{"formula": "FeSb₂", "sg": "No. 140", "xc": "PET-OMat-S (machine-learned potential)", "remark": "without LO-TO splitting", "highest optical phonon frequency at Γ [cm^-1]": 150, "experiment": "FeSb2 (orthorhombic Pnnm): highest zone-centre phonon 269 cm⁻¹ (single crystal, 295 K, polarized infrared reflectance)"}
{"formula": "Zr3CN2", "sg": "P-62m", "xc": "DFT (PBEsol)", "remark": "without LO-TO splitting", "highest optical phonon frequency at Γ [cm^-1]": 531}
{"formula": "RhSn2", "sg": "I4/mcm", "case": "+2% biaxial strain in the (001) plane", "xc": "vdW-DF-cx", "remark": "without LO-TO splitting", "highest optical phonon frequency at Γ [cm^-1]": 230}
{"formula": "Sr2Ni3", "sg": "P-3m1", "xc": "HSE06 hybrid DFT", "remark": "without LO-TO splitting", "highest optical phonon frequency at Γ [cm^-1]": 261}
{"formula": "SrZnSn", "sg": "No. 194", "xc": "HSE06 hybrid DFT", "remark": "without LO-TO splitting", "highest optical phonon frequency at Γ [cm^-1]": 190}
{"formula": "LiTaO₃", "sg": "No. 12", "xc": "DFT (PBEsol)", "remark": "without LO-TO splitting", "highest optical phonon frequency at Γ [cm^-1]": 888}
{"formula": "NiSn", "sg": "No. 194", "case": "+1.5% axial strain along [0001] at fixed cross-section", "xc": "DFT (PBEsol)", "remark": "without LO-TO splitting", "highest optical phonon frequency at Γ [cm^-1]": 246}
{"formula": "PdSe2", "sg": "Pa-3", "xc": "PET-OMAD-S (machine-learned potential)", "remark": "without LO-TO splitting", "highest optical phonon frequency at Γ [cm^-1]": 191, "experiment": "PdSe2 (orthorhombic puckered pentagonal layered, Pbca): highest zone-centre phonon 271.5 cm⁻¹ (300 K, Raman)"}
{"formula": "Sr2PdO4", "sg": "Cmmm", "xc": "SevenNet-l3i5 (machine-learned potential)", "remark": "without LO-TO splitting", "highest optical phonon frequency at Γ [cm^-1]": 477}
{"formula": "Be₄Se₃O", "sg": "No. 38", "xc": "r2SCAN meta-GGA", "remark": "without LO-TO splitting", "highest optical phonon frequency at Γ [cm^-1]": 649}
{"formula": "Sc₂GeSb", "sg": "No. 166", "xc": "r2SCAN meta-GGA", "remark": "without LO-TO splitting", "highest optical phonon frequency at Γ [cm^-1]": 244}
{"formula": "TaSi₂C₃", "sg": "No. 156", "case": "uniaxial strain ε = +1% along [0001]", "xc": "r2SCAN meta-GGA", "remark": "without LO-TO splitting", "highest optical phonon frequency at Γ [cm^-1]": 785}
{"formula": "In₅As₄Sb", "sg": "No. 160", "xc": "GFN1-xTB (tight binding)", "remark": "without LO-TO splitting", "highest optical phonon frequency at Γ [cm^-1]": 233}
{"formula": "PdNi₂Al", "sg": "No. 123", "case": "at p = 2.5 GPa", "xc": "r2SCAN meta-GGA", "remark": "without LO-TO splitting", "highest optical phonon frequency at Γ [cm^-1]": 316}
{"formula": "LaRu₂Al₂", "sg": "No. 139", "xc": "HSE06 hybrid DFT", "remark": "without LO-TO splitting", "highest optical phonon frequency at Γ [cm^-1]": 363}
{"formula": "NbReSSe₃", "sg": "No. 156", "xc": "r2SCAN+D3(BJ)", "remark": "without LO-TO splitting", "highest optical phonon frequency at Γ [cm^-1]": 381}
{"formula": "TiRhCuGa", "sg": "F-43m", "case": "+2.4% biaxial strain in the (111) plane", "xc": "r2SCAN meta-GGA", "remark": "without LO-TO splitting", "highest optical phonon frequency at Γ [cm^-1]": 239}
{"formula": "Pb₂SeTe", "sg": "No. 166", "case": "(0001) biaxial strain, ε = +3%", "xc": "DFT (PBEsol)", "remark": "without LO-TO splitting", "highest optical phonon frequency at Γ [cm^-1]": 130}
{"formula": "C40 CrSi₂", "case": "(0001) biaxial strain, ε = -2%", "xc": "DFT (PBEsol)", "remark": "without LO-TO splitting", "highest optical phonon frequency at Γ [cm^-1]": 500, "experiment": "CrSi2 (P6222): highest zone-centre phonon 456 cm⁻¹ (the highest Raman-active mode, at 295 K, by Raman spectroscopy, on a single crystal)"}
{"formula": "V₂Mo₃", "sg": "No. 166", "xc": "HSE06 hybrid DFT", "remark": "without LO-TO splitting", "highest optical phonon frequency at Γ [cm^-1]": 282}
{"formula": "CaMgIn", "sg": "No. 129", "case": "at p = 3 GPa", "xc": "HSE06 hybrid DFT", "remark": "without LO-TO splitting", "highest optical phonon frequency at Γ [cm^-1]": 255}
{"formula": "PdTl2F6", "sg": "Fm-3m", "xc": "DFT (PBEsol)", "remark": "without LO-TO splitting", "highest optical phonon frequency at Γ [cm^-1]": 585}
{"formula": "Sn₂WMoSe₈", "sg": "No. 156", "case": "keeping the Sn₂WMoS₈ lattice", "xc": "r2SCAN+rVV10", "remark": "without LO-TO splitting", "highest optical phonon frequency at Γ [cm^-1]": 348}
{"formula": "ZrSn2S4Se2", "sg": "Cm", "case": "-0.75% biaxial strain in the (010) plane", "xc": "PET-OMat-S+D3(BJ) (machine-learned potential)", "remark": "without LO-TO splitting", "highest optical phonon frequency at Γ [cm^-1]": 322}